| compound | space group | measured | theory | remark | V/N [Å^3/atom] |
|---|---|---|---|---|---|
| PtTa5 | Cmmm | - | GGA-PBEsol | - | 17.1 |
| ordered ZrMoSi0.75Ge0.25 | Pm | - | MACE-MPA-0 (machine-learned potential) | - | 17.1 |
| GaSBr | Pmn21 | - | rVV10 | - | 25.8 |
| gallium vanadate | P2/c | - | HSE | - | 9.6 |
| In2AlCu9 | Immm | - | r²SCAN | - | 13.2 |
| Zn3BeSe4 | R3m | - | r²SCAN+rVV10 | - | 21.1 |
| SnSr3Ge2F18 | R32 | - | r²SCAN | - | 15.8 |
| Cs2WOCl5 | I4mm | - | r²SCAN | - | 29.8 |
| ordered Ta0.75Nb0.25FeCoGa | P-43m | - | GGA-PBEsol | - | 12.6 |
| ZrSe | P6_3/mmc | - | DFT-LDA | - | 19.2 |
| AgRbC2 | P4/mmm | - | AM05 | - | 27.2 |
| Sc2YGdO6 | Pmn2_1 | - | HISS | - | 12.3 |
| MnFe5Ni4 | Pmmm | - | GGA-PBEsol | doubtful | 10.7 |
| Au4Pd3 | Immm | - | PET-MAD-S 1.6 (machine-learned potential) | - | 16.5 |
| AlMg2NaSe4 | I-42m | - | MACE-MPA-0 (machine-learned potential) | - | 27.1 |
| Al4Ni3Co3Ta2 | I4/mmm | - | GGA-PBEsol | - | 12.2 |
| HfTi2C | Cmmm | - | r²SCAN+SOC | - | 15.6 |
| Zr3NiLiCuAl3 | P-62c | - | MACE-MPA-0 (machine-learned potential) | - | 16.5 |
| Pb3SnSe4 | C2/m | - | PET-MAD-S 1.6 (machine-learned potential) | - | 29.1 |
| Sn4AgMgBa4 | Cm | - | r²SCAN | - | 34.9 |
| Pd7Ti | I4/mmm | - | GGA-PBEsol | - | 14.5 |
| MoZrHfO6 | P1 | - | GGA-PBEsol | - | 11.0 |
| Au5Cr3 | Cmmm | - | HSE | not the ground state | 17.4 |
| dehydroxylated pyrophyllite (Al2Si4O11) | P-1 | volume 13.06 Å³/atom (diffraction) | HSE06+D3 | - | 13.1 |
| AgCo2Zr3 | P4/mmm | - | GGA-PBEsol | - | 16.7 |
| Bi3Pd2Sr2 | C2/m | - | GGA-PBEsol | - | 26.8 |
| In3Te | P4/mmm | - | SevenNet-l3i5 (machine-learned potential) | - | 29.3 |
| Cs5KS6 | Amm2 | - | PET-OMAD-S (machine-learned potential) | - | 36.4 |
| Be2Si2PSbAs2 | P1 | - | GGA-PBEsol | - | 19.4 |
| ordered Hf0.25Zr0.75Se2 | R-3m | - | HSE06+D3 | - | 26.6 |
| GaAlHgSe2 | C2/m | - | GGA-PBEsol | - | 26.5 |
| FeNaO6I | P312 | - | PET-OMat-S (machine-learned potential) | - | 13.5 |